Computed values

| formula | space group | system | functional | result | experimental value |
|---|---|---|---|---|---|
| AsNbTe4 | - | sheet | HSE06 hybrid DFT | theoretical VBM–CBM gap 0.00 eV | - |
| Pb4SnS4Te | R3m | +1.5% uniaxial strain along [010] | PET-OMat-S (machine-learned potential) | strain energy 0.850 meV atom⁻¹; uniaxial stress σ (positive in tension) 0.668 GPa | - |
| trigonal Al3PAsSb | P3m1 | - | MACE-MPA-0 (machine-learned potential) | C44 28.65 GPa; Poisson's ratio (Hill) 0.310; Vickers hardness (empirical model) 4.746 GPa; aggregate compressional wave velocity V_P 5.686 km/s; transverse wave speed c_T in a polycrystalline solid 2.985 km/s; Debye temperature from elastic wave velocities 343.6 K | - |
| tetragonal strontium dicarbide | I4/mmm | +3% uniaxial deformation along [110], cell otherwise fixed | r2SCAN meta-GGA | strain energy 4.800 meV atom⁻¹; uniaxial stress σ (positive in tension) 2.528 GPa | - |
| Si2GeO6 | C2 | +2.4% biaxial strain in the (001) plane | DFT (PBEsol) | cell volume per atom 13.6 Å³/atom | - |
| cubic yttrium bismuth antimonide (Y4Bi3Sb) | Pm-3m | - | r2SCAN meta-GGA | theoretical VBM–CBM gap 0.00 eV | - |
| antifluorite dimagnesium plumbide | - | -2% uniaxial deformation along [110] | DFT (PBEsol) | density of electronic states g(E) within roughly 0.2 eV on either side of the Fermi level 0.104 states/eV per atom; strain energy 1.943 meV atom⁻¹; uniaxial stress σ (positive in tension) -1.215 GPa | - |
| mullite-type Al4Bi2O9 | - | +2% biaxial strain parallel to (001) | DFT (PBEsol) | unit-cell parameter a 7.846 Å; cell length b 8.314 Å; unit cell dimension c 5.656 Å; crystallographic density D_x 6.030 g/cm³; mean nearest-neighbour distance 1.864 Å; shortest Al nearest-neighbour distance 1.755 Å | Al4Bi2O9 (Pbam): a = 7.725, b = 8.116, c = 5.698 Å (300 K, diffraction, on the paper's own axes); unstrained Al4Bi2O9 (Pbam): density 6.12 g/cm³ |